Computed values

zinc-blende GaN was studied in GW (G0W0 from PBEsol), where its theoretical smallest direct gap equals 2.923 eV. Experiment gives it a band gap of 3.3 eV (zincblende, 0 K, direct).

Within optB88-vdW, HfSiC2 (space group P3m1) (under biaxial strain of +1.6% in the (0001) plane, other dimensions fixed) is found to have a theoretical smallest direct gap of 1.554 eV.

Li2MoO4 (space group Fd-3m) was studied in RPBE, where its theoretical smallest direct gap equals 3.953 eV.

Within HSE06@PBE, vacancy-ordered double perovskite Rb2PdBr6 (space group Fm-3m) is found to have a theoretical smallest direct gap of 1.424 eV.

Within DFT-LDA, wurtzite ZnTe is found to have a theoretical smallest direct gap of 1.124 eV. In experiments on ZnTe (P63mc), the band gap is 2.3 eV (nanostructure, micro-photoluminescence of single nanowires at room temperature).

Within LAK, NaNbSe2 (space group P63/mmc) is found to have a theoretical smallest direct gap of 1.232 eV.

Sn2GeSi (space group P-4m2) (+1.2% biaxial strain in the (001) plane) was studied in B3PW91, where its theoretical smallest direct gap equals 0.158 eV.

Ga2AlSb3 (space group I-4m2) was studied in rSCAN, where its theoretical smallest direct gap equals 0.817 eV.

Within GW (G0W0 from PBE), YScGaN3 (space group P3m1) is found to have a theoretical smallest direct gap of 2.589 eV.

Within DFT (PBEsol), ScYAl2N4 (space group R3m) (on the lattice of ScInAl2N4) (remark: doubtful: the gap is so narrow that the bands may be crossed or inverted) is found to have a theoretical smallest direct gap of 1.067 eV.

AlSb (space group F-43m) (shear strain of +3.6% between the [001] and [110] directions) was studied in HSEsol, where its theoretical smallest direct gap equals 2.094 eV. Measurements on unstrained AlSb (F-43m) find a smallest direct gap of 2.2 eV (Gamma-point gap).

CaCS3 (space group R-3c) was studied in HSE06@PBE, where its theoretical smallest direct gap equals 2.669 eV.

Within HSE06@PBE, Ga2AlNP2 (space group Imm2) is found to have a theoretical smallest direct gap of 1.160 eV.

rock-salt CaSe (at 6 GPa) was studied in GW (G0W0 from PBE), where its theoretical smallest direct gap equals 4.340 eV. When CaSe (Fm-3m) at ambient pressure is measured, the smallest direct gap is 4.9 eV.

Within r2SCAN meta-GGA, α-MgH2 is found to have a theoretical smallest direct gap of 5.267 eV.

CaAl2Si2-type BaCd2As2 was studied in HSE06 hybrid DFT, where its theoretical smallest direct gap equals 1.095 eV. Experimentally, it has a band gap of 0.73 eV (powder, photoluminescence).

InAl2PAs2 (space group I-4m2) was studied in DFT (PBEsol), where its theoretical smallest direct gap equals 1.167 eV.

Within HSE06@PBE, rock-salt NaF is found to have a theoretical smallest direct gap of 8.441 eV. In the lab, it shows a band gap of 11.6 eV (NaCl structure).

CaMg2Sb2 (space group P-3m1) (at 1 GPa) was studied in HSE06@PBE, where its theoretical smallest direct gap equals 2.005 eV.

Within GW (G0W0 from PBE), half-Heusler LiZnP (at 6 GPa) is found to have a theoretical smallest direct gap of 2.884 eV.

BNO4 (space group I-4) was studied in PBE0@PBE, where its theoretical smallest direct gap equals 9.935 eV.

Within PBE0@PBE, InAl2P2As (space group I-4m2) is found to have a theoretical smallest direct gap of 3.155 eV.

Within DFT (PBEsol), NaYSe2 (space group R-3m) (at the lattice parameters of NaYS2) is found to have a theoretical smallest direct gap of 2.419 eV.

Within HSE06 hybrid DFT, antiperovskite Ca3NSb is found to have a theoretical smallest direct gap of 1.123 eV.